Calculated properties

Calculations on CrSBr (P4₂/mmc) with HSE06 yield a calculated band gap of 1.39 eV. As measured, CrSBr (Pmmn) has an optical gap of 1.37 eV (20 K, exciton resonance from polarised reflectance). With HSE06+D3, we obtain for InBr (P2₁3) a calculated band gap of 2.43 eV. In experiments on InBr (Cmcm), the band gap is 2.13 eV (single crystal, 2 K, wavelength-modulated absorption). With HSE06+D3, we obtain for Sr₃Pb₅TeBr₁₄ (Imm2) a calculated band gap of 2.80 eV. With HSE06, we obtain for Cs₂K₄HgS₃ (R3m) a calculated band gap of 1.88 eV.